DFT results

Crystal & Symmetry & System & Theory & Result & experiment \\
\hline
rock-salt ZrC & Fm-3m & - & r2SCAN meta-GGA & formation energy -1.0 eV/atom & formation enthalpy = -47 kcal/mol, or -1.02 eV/atom (single crystal, 298.15 K) \\
L12 Mn3Ir & Pm-3m & - & DFT (PBE) & formation energy -0.2 eV/atom & - \\
BiSeI & Pnma & - & vdW-DF3-opt2 & volume 33 Å³/atom & volume = 32.34 Å³/atom (293 K, diffraction) \\
zincblende CuCl & - & - & SCAN & elastic constant C33 63.1 GPa; elastic constant C44 14.4 GPa; elastic constant C66 14.4 GPa & C44 = 14.5 GPa (cubic) \\
hP12-WB2 & - & - & DFT (PBE) & volume 9 Å³/atom & volume = 8.91 Å³/atom (diffraction) \\
baddeleyite-type HfO2 & - & single point on the r2SCAN geometry & r2SCAN0 & computed band gap 6.8 eV & band gap = 5.7 eV (monoclinic) \\
marcasite-type FeSe2 & Pnnm & - & PBE+D3 & longitudinal speed of sound 6.01 km/s; transverse speed of sound 3.70 km/s; Debye temperature 478 K & Debye temperature = 366 K (calorimetric, near 0 K, from T^3 law) \\
tetragonal Ni2YB2C & I4/mmm & - & r2SCAN+D3 & lattice constant a 3.506 Å; lattice constant c 10.358 Å & a = 3.53, c = 10.57 Å (body-centered tetragonal, single crystal, x-ray diffraction) \\
marcasite-type OsP2 & - & - & r2SCAN+rVV10 & cohesive energy 5.84 eV per atom & - \\
CrB-type NbB & Cmcm & - & vdW-DF2 & formation energy -0.6 eV/atom & - \\
YInO3 & P63cm & - & r2SCAN meta-GGA & lattice constant a 6.288 Å; lattice constant c 12.270 Å & a = 6.26, c = 12.249 Å (hexagonal YMnO3 type) \\
hexagonal Ti3SiC2 & P63/mmc & - & DFT (PBE) & lattice constant a 3.073 Å; lattice constant c 17.724 Å & a = 3.067 Å \\
chalcopyrite CdGeAs2 & - & - & DFT (PBEsol) & bulk modulus 61 GPa & bulk modulus = 69.7 GPa \\
monoclinic V6O13 & C2/m & - & B3LYP & volume 12 Å³/atom & volume = 11.49 Å³/atom (diffraction) \\
awaruite (Ni3Fe) & - & - & rev-vdW-DF2 & lattice constant a 3.519 Å & a = 3.54 Å (L1_2) \\
tetragonal VDyO4 & I41/amd & - & revTPSS & volume 13 Å³/atom & volume = 13.34 Å³/atom (diffraction) \\